Simulation summary

Crystal  Space group  Case  Functional  Remark  Result  experiment
Sn2PtS6  P-3m1, #164  -  rev-vdW-DF2  -  formation energy -0.50 eV/atom  -
monoclinic aluminum niobate  -  -0.75% [010] uniaxial strain  r2SCAN  -  hole mass (harmonic mean over directions) 2.920 m_e; energy relative to the unstrained cell 0.597 meV/atom; uniaxial stress, positive in tension -2.163 GPa  -
Ni6Al5Sn  Cmmm  -  PBEsol  -  lowest optical phonon at the zone centre (negative if imaginary) 70.88 cm⁻¹  -
ordered BiSbS0.5Te2.5  R3m, #160  -1% [11-20] uniaxial strain  r²SCAN+D3(BJ)  -  hole mass (harmonic mean over directions) 0.326 m_e; energy relative to the unstrained cell 0.578 meV/atom; uniaxial stress, positive in tension -0.570 GPa  -
Tl2H4AsPO8  C2  on the lattice of Cs2H4AsPO8  HSE06  -  theoretical smallest direct gap 5.800 eV  -
TiNi4Zn2Ge  Immm, #71  -  HSE06  -  density of states within about 0.4 eV of the Fermi level 0.323 states/eV per atom  -
Hf2Ir2Co2InSn  P-4m2, #115  -  PET-OMat-S (machine-learned potential)  -  shear modulus (Hill average) 74.04 GPa; Young's modulus (Hill average) 193.8 GPa; elastic constant C11 280.8 GPa; elastic constant C12 91.95 GPa; elastic constant C13 134.1 GPa; elastic constant C33 235.0 GPa  -
ZnCrF6  R-3  -  HSE06  -  largest spin moment on one atom 1.735 μB  -
CsYCdCl6  P312, #149  -  HSE06  -  theoretical smallest direct gap 5.578 eV  -
RbLiCuAs  P21/m  -  PBEsol  -  theoretical band gap 0.45 eV  -
YGaCO  P63mc  -  HSE06  -  theoretical smallest direct gap 3.506 eV; median energy of the optical transitions 6.608 eV  -
CaLaGaSi  Amm2, #38  -  LDA  doubtful: it includes the strain energy of another functional's geometry  formation energy -0.62 eV/atom  -
TiFe2Si3  Cmmm, #65  -  r2SCAN  without LO-TO splitting  highest zone-center phonon 448 cm-1  -
Pt2Cu2Mn  R-3m, #166  at the lattice parameters of Pt2Cu2Al  PET-OMat-S (machine-learned potential)  -  bulk modulus 156 GPa  -
ordered TiMnIrGa0.5Al0.5  P-4m2, #115  -  LDA  -  bulk modulus 239 GPa  -
CaPt2ZnGe  P4/nmm, #129  at the lattice parameters of CaPt2ZnSi  r2SCAN  -  mean distance to the nearest neighbour 2.581 Å; mean distance from the Ge site to its 5 nearest neighbours 2.467 Å  -
Sn2Cr3Se8  C2/m, #12  -  PBEsol  -  volume 22.8 Å³/atom  -
Ta4Mo3  P6/mmm, #191  -  HSE06  -  lowest optical phonon at the zone centre (negative if imaginary) 95.20 cm⁻¹  -
BaCaAl4Se4Te4  C222  -  EV93  -  hole mass (harmonic mean over directions) 0.689 m_e  -
V5Mn4Cu  P4/mmm, #123  at a pressure of 9 GPa  SevenNet-l3i5 (machine-learned potential)  -  volume 11.6 Å³/atom  -
Sc5Ge3  P6_3/mcm, #193  +0.8% [1-100] uniaxial strain  r2SCAN  -  theoretical band gap 0.00 eV  -
Pb2RuTaO6  P4/mmm, #123  -  HSE06  -  theoretical band gap 0.00 eV  -
TaW7  P4/mmm, #123  under biaxial strain of +2% in the (100) plane  PET-MAD-S 1.6 (machine-learned potential)  -  volume 16.6 Å³/atom  -
Pb2CrWO6  Fm-3m, #225  -  CHGNet 0.3.0 (machine-learned potential)  -  volume 13.0 Å³/atom  -
KScHfTiO6  F-43m, #216  -  TASK  -  theoretical band gap 1.59 eV  -
C12H8AuN5O3  C2, #5  -  r²SCAN+D3(BJ)  -  volume 11.3 Å³/atom  -
SrCaTiO4  Cmcm, #63  -  rigid-ion Morse (force field)  -  bulk modulus 129 GPa  -
CaNi2Sb2O4Se2  I4/mmm, #139  +2.4% [110] uniaxial strain  r²SCAN+rVV10  -  lattice constant a 3.780 Å; lattice constant c 25.31 Å; density 5.723 g/cm³; mean distance to the nearest neighbour 2.203 Å; shortest distance from O to its first shell of neighbours 2.091 Å; longest distance from O to its first shell of neighbours 2.091 Å  -
V7Cr  I4/mmm, #139  -  MACE-MPA-0 (machine-learned potential)  -  volume 13.0 Å³/atom  -
Sr2BiI  R-3m, #166  -  r2SCAN  -  theoretical band gap 1.40 eV  -
Mg6SnO8  Fm-3m, #225  -  MACE-MPA-0 (machine-learned potential)  -  volume 10.9 Å³/atom  -
LiNbO3-type lithium tantalate  -  -  MACE-MPA-0 (machine-learned potential)  -  volume 10.9 Å³/atom  volume 10.56 Å³/atom (diffraction)